BeTe (F-43m, #216) by hybrid DFT (HSE06) → C33 104 GPa, C44 53.2 GPa, C66 53.2 GPa
VOCl (Pmmn, #59) by DFT (PBEsol) → formation enthalpy -1.87 eV/atom [measured: formation enthalpy -607 kJ/mol (298.15 K)]
Th3P4-type Nd3Te4 by revPBE → cell volume per atom 31.8 Å^3/atom [measured: volume 29.95 Å³/atom (diffraction)]
spessartine garnet Al2Mn3Si3O12 by r2SCANh → calculated smallest direct gap 5.07 eV
PbVO2(SeO3)F (Pbca) by rev-vdW-DF2 → cell volume per atom 14.5 Å^3/atom [measured: volume 14.46 Å³/atom (293 K, diffraction)]
BaY2ZnO5 (Pnma) by HSE06+D3 → ε∞ 3.97
Pb2NbO8Se2Cl (P2_1, #4), r²SCAN-relaxed geometry by G0W0 and the Bethe-Salpeter equation, for the lowest exciton, which may be dark or indirect (remark: estimated for the indirect exciton, with the direct one at 3.87 eV) → calculated Eg (optical) 3.80 eV [measured: Pb2NbO8Se2Cl (monoclinic): band gap 3.67 eV]
Ce3Al (P63/mmc) by HSEsol → formation enthalpy -0.31 eV/atom [measured: formation enthalpy -108 kJ/mol (powder, 300 K, direct isoperibol calorimetry)]
CoLaGe3 (I4mm, #107) by LAK → unit-cell parameter a 4.397 Å, lattice parameter c 9.990 Å [measured: a = 4.351, c = 9.872 Å (tetragonal BaNiSn3 type, 300 K, powder X-ray diffraction)]
CdSb (Pbca, #61) by rVV10 → modulus of elasticity in shear (isotropic) 16.6 GPa, polycrystalline elastic modulus E 43.8 GPa, effective isotropic Poisson ratio 0.316, C11 55.5 GPa, C12 30.8 GPa, C13 26.8 GPa
CoSc2 (I4/mcm, #140) by DFT (PBEsol) → formation enthalpy -0.26 eV/atom [measured: formation enthalpy -80.09 kJ/mol (powder, direct synthesis calorimetry)]
spinel Cr2FeO4 by r2SCAN+D3 (remark: D3 may have made this false) → compression modulus 199 GPa [measured: bulk modulus 203.3 GPa (chromite, spinel, single crystal, 298 K, adiabatic)]
Ag2GeS3 (Cmc2_1, #36) by BEEF-vdW → cell volume per atom 23.8 Å^3/atom [measured: volume 22.06 Å³/atom (diffraction)]
Dy4GaSbS9 (Aea2) by optB88-vdW (remark: 4f levels left out) → calculated band gap 2.17 eV [measured: band gap 2.58 eV (orthorhombic)]
tetragonal Na3SbS4 (P-421c) by PBE0 → calculated smallest direct gap 3.88 eV
spinel Ga2ZnO4 by r2SCAN0 → calculated band gap 5.73 eV
Cs2CO3 (P2_1/c, #14) by DFT (LDA) → formation enthalpy -2.02 eV/atom [measured: formation enthalpy -1119 kJ/mol (298 K)]
spinel V2MnO4 by r2SCAN+D3 (remark: D3 may have made this false) → compression modulus 181 GPa
sanbornite (BaSi2O5) by DFT (LDA) → cell volume per atom 14.4 Å^3/atom [measured: volume 15.05 Å³/atom (diffraction)]
Cu4YBa2O8 (Cmmm, #65) by r2SCAN+D4 → C33 201 GPa, C44 18.1 GPa, C66 60.4 GPa
9R-RuBaO3 by revPBE → formation enthalpy -1.65 eV/atom
A15 V3Ge (Pm-3n) by r2SCAN+D3 → calculated band gap 0.00 eV [measured: band gap 0 eV (a metal, no gap)]
KInTe2O6 (Pnma, #62), r²SCAN-relaxed geometry by HISS → calculated smallest direct gap 4.55 eV
AsSeI (P2_1/c, #14), at the r2SCAN+rVV10 geometry by G0W0@r2SCAN, plus r2SCAN's shift by spin-orbit coupling → calculated band gap 2.19 eV